Computed values

Within DFT-LDA, NbTiMo2 (space group Cmmm) is found to have an electronic density of states near the Fermi level (within about 0.2 eV) of 1.034 states/eV per atom and a mean Fermi velocity ⟨vF⟩ of 4.181 10⁵ m/s.
RuTi2C2N (space group P-3m1) (in the HfTi2C2N lattice) was studied in GGA-PBE, where its electronic density of states near the Fermi level (within about 0.2 eV) equals 0.779 states/eV per atom.
D022 VAl3 (ε_[110] = -2.4%, uniaxial) was studied in GGA-PBEsol (remark: doubtful), where its electronic density of states near the Fermi level (within about 0.2 eV) equals 0.197 states/eV per atom.
Within DFT-LDA, δ-WN is found to have an electronic density of states near the Fermi level (within about 0.2 eV) of 0.490 states/eV per atom and a mean Fermi velocity ⟨vF⟩ of 7.344 10⁵ m/s.
Within GGA-PBEsol, hexagonal close-packed Ti (biaxially strained by +3% in the (0001) plane) is found to have an electronic density of states near the Fermi level (within about 0.2 eV) of 1.107 states/eV per atom, a mean Fermi velocity ⟨vF⟩ of 2.619 10⁵ m/s, a ħω_p (directional average) of 3.947 eV, an intraband plasma frequency ωp (E ∥ ab) of 4.056 eV, a c-axis Drude plasma frequency of 3.718 eV and an orientationally averaged ρλ figure of merit of 11.62 10⁻¹⁶ Ω m². Experimentally, unstrained Ti (P63/mmc) has a plasma energy of 2.52 eV (Drude fit by eye to infrared optical constants).
Within GGA-PBEsol, HfAl2 (space group I4/mmm) (in the TiAl2 lattice) is found to have an electronic density of states near the Fermi level (within about 0.2 eV) of 0.374 states/eV per atom, a mean Fermi velocity ⟨vF⟩ of 6.074 10⁵ m/s, a ħω_p (directional average) of 5.680 eV, an intraband plasma frequency ωp (E ∥ ab) of 5.761 eV, a c-axis Drude plasma frequency of 5.514 eV and an orientationally averaged ρλ figure of merit of 11.71 10⁻¹⁶ Ω m².
A15 Nb3Ir was studied in r²SCAN, where its electronic density of states near the Fermi level (within about 0.2 eV) equals 0.569 states/eV per atom.
Within r²SCAN, rock-salt YSe (space group Fm-3m) is found to have an electronic density of states near the Fermi level (within about 0.2 eV) of 0.489 states/eV per atom, a mean Fermi velocity ⟨vF⟩ of 8.621 10⁵ m/s, a ħω_p (directional average) of 6.472 eV and an orientationally averaged ρλ figure of merit of 10.69 10⁻¹⁶ Ω m².
WSi2Ru (space group Fm-3m) was studied in GGA-PBE, where its electronic density of states near the Fermi level (within about 0.2 eV) equals 0.893 states/eV per atom, its mean Fermi velocity ⟨vF⟩ equals 4.479 10⁵ m/s, its G_VRH equals 57.62 GPa, its Young's modulus (Voigt–Reuss–Hill average) equals 159.7 GPa, its second-order elastic constant C11 equals 347.8 GPa and its second-order elastic constant C12 equals 175.2 GPa.
SnGe (space group F-43m) (+1.6% biaxial strain in the (001) plane) was studied in GGA-PBE, where its electronic density of states near the Fermi level (within about 0.2 eV) equals 0.067 states/eV per atom, its strain energy equals 3.484 meV/atom and its average in-plane stress (σxx + σyy)/2 (tensile > 0) equals 1.147 GPa.
TiTaMo2 (space group P4mm) was studied in GGA-PBEsol, where its electronic density of states near the Fermi level (within about 0.2 eV) equals 1.009 states/eV per atom, its mean Fermi velocity ⟨vF⟩ equals 4.527 10⁵ m/s, its G_VRH equals 79.46 GPa, its Young's modulus (Voigt–Reuss–Hill average) equals 211.0 GPa, its second-order elastic constant C11 equals 348.0 GPa and its second-order elastic constant C12 equals 152.2 GPa.
Within AM05, Ni3CdN (space group Pm-3m) is found to have an electronic density of states near the Fermi level (within about 0.2 eV) of 0.648 states/eV per atom.
RuCu2Al (space group Fm-3m) was studied in r²SCAN+SOC, where its electronic density of states near the Fermi level (within about 0.2 eV) equals 0.585 states/eV per atom and its mean Fermi velocity ⟨vF⟩ equals 3.841 10⁵ m/s.
TiRhAl2 (space group P4/mmm) was studied in r²SCAN, where its electronic density of states near the Fermi level (within about 0.2 eV) equals 0.677 states/eV per atom, its mean Fermi velocity ⟨vF⟩ equals 4.051 10⁵ m/s, its G_VRH equals 73.52 GPa, its Young's modulus (Voigt–Reuss–Hill average) equals 191.0 GPa, its second-order elastic constant C11 equals 224.7 GPa and its second-order elastic constant C12 equals 140.4 GPa.
Within GGA-PBEsol, TiMoN (space group R3m) is found to have an electronic density of states near the Fermi level (within about 0.2 eV) of 0.550 states/eV per atom, a mean Fermi velocity ⟨vF⟩ of 3.756 10⁵ m/s, a G_VRH of 61.72 GPa, a Young's modulus (Voigt–Reuss–Hill average) of 170.8 GPa, a second-order elastic constant C11 of 405.1 GPa and a second-order elastic constant C12 of 133.8 GPa.
Within GGA-PBEsol, fcc Hf is found to have an electronic density of states near the Fermi level (within about 0.2 eV) of 1.419 states/eV per atom, a mean Fermi velocity ⟨vF⟩ of 4.817 10⁵ m/s, a G_VRH of 49.10 GPa, a Young's modulus (Voigt–Reuss–Hill average) of 128.0 GPa, an E − E_hcp of 70.00 meV/atom and a polycrystalline Poisson's ratio ν (Hill average) of 0.304. In experiments on Hf (P63/mmc), the shear modulus is 55.8 GPa (polycrystal average from elastic constants). In experiments on Hf (hcp, P63/mmc), the Young's modulus is 138 GPa and the Poisson's ratio is 0.26.